DFT results

Calculations on MgNi10Pt17Ag8 [P-3m1] with r2SCAN meta-GGA yield a volumetric mass density of 15.15 g/cm^3, a cohesion energy of 4.78 eV atom⁻¹ and an electronic DOS g(EF) of 0.641 per eV per atom.
With r2SCAN meta-GGA, we obtain for the (101) Na5InO4 surface [Pmmn] (remark: on (101), nearest to O) a kinetic barrier to dissociation of surface-bound H2 with the r2SCAN meta-GGA of 0.05 eV and a TS energy for H2 bond scission calculated with the r2SCAN meta-GGA of -0.15 eV.
With HSEsol, we obtain for SrAl2C2 [P-3m1] a calculated min. direct gap of 2.08 eV, a volumetric mass density of 3.99 g/cm^3 and an energy relative to the most stable decomposition products of 24 meV atom⁻¹.
Calculations on the (130) surface of Al2AsP [Pmc21] with r2SCAN meta-GGA yield a surface energy σ of 0.85 J m-2.
Calculations on NaY2S3 [P-3m1] with DFT (PBEsol) yield a net magnetic moment μ of 0.00 μB/atom.
With r2SCAN+U, we obtain for TiV2MoO10 [P4] a relative volume change on filling with lithium of 4.8 %, an average lithium insertion voltage of 3.13 V, an energy of the Li-filled structure relative to competing phases of 61 meV atom⁻¹, a lithium atoms accommodated per host formula unit of 1 and an avg. E_bind per interstitial Li atom of 3.13 eV.
Calculations on the (100) Ba2CuO3 surface [Immm] with r2SCAN+rVV10 yield a VBM depth below vacuum of 2.03 eV.
With DFT (PBEsol), we obtain for beryllium aluminium oxide (BeAl2O4) [Fd-3m] a cell volume per atom of 8.2 Å3/atom. Experimentally, BeAl2O4 (Pnma) has a volume of 8.16 Å³/atom (diffraction).
Calculations on the (100) B5AsP4 surface [C222_1] with r2SCAN+rVV10 (remark: may be polar) yield a surface energy σ of 2.58 J m-2.
Calculations on YbPdInGa [Pnma] with r2SCAN meta-GGA yield a cell volume per atom of 20.3 Å3/atom.
Calculations on AlPaBr8 [P1] with r2SCAN meta-GGA yield a calculated min. direct gap of 2.16 eV.
Calculations on diboron trioxide (B2O3) [P1] with r2SCAN meta-GGA yield a cell volume per atom of 13.5 Å3/atom. In the lab, B2O3 (P3121) shows a volume of 9.05 Å³/atom (diffraction).